Simulation summary

revPBE predicts that the (110) surface plane of CoFe2Pd in P4/mmm, #123 (3.8 Å thick film) has a magnetic moment of 2.00 μB/atom. GGA-PBEsol predicts that the (001) surface plane of Au2Ti in I4/mmm, #139 (4.2 Å thick film) has a magnetic moment of 0.14 μB/atom. LDA predicts that HfMoO8TiZr in P2, #3 has a magnetic moment of 0.16 μB/atom. GGA-PBE gives the (111) surface of Cs2IrCl6 in Fm-3m (17.5 Å film) a magnetic moment of 0.11 μB/atom. BLYP gives Ni2Pd in Immm, #71 a magnetic moment of 0.57 μB/atom. GGA-PBE predicts that the (100) surface plane of FeNi in C2/m, #12 (4.1 Å thick film) has a magnetic moment of 1.76 μB/atom. LDA predicts that CoFe4 in I4/mmm, #139 has a magnetic moment of 2.20 μB/atom. Measurements on GaMn3 (D0_22, I4/mmm) find a saturation moment per atom of 0.1 μB. LDA predicts that GaMn3 in P6_3/mmc, #194 has a magnetic moment of 0.57 μB/atom. r²SCAN gives the (010) surface plane of CoFe3NiPd in Cm, #8 (7.2 Å thick film) a magnetic moment of 1.96 μB/atom. As measured, FePt (P4/mmm) has a saturation moment per atom of 1.7 μB (magnetization). GGA-PBEsol gives FePt (iron platinum) in R-3m, #166 a magnetic moment of 1.57 μB/atom. r²SCAN gives a (110) film of CoFe (about 8 Å thick, with Ti for the outermost Fe) (remark: doubtful) a magnetic moment of 1.17 μB/atom. In the lab, Ni (Fm-3m) shows a saturation moment per atom of 0.606 μB (extrapolated to 0 K). GGA-PBEsol gives hcp nickel in P6_3/mmc, #194 a magnetic moment of 0.63 μB/atom.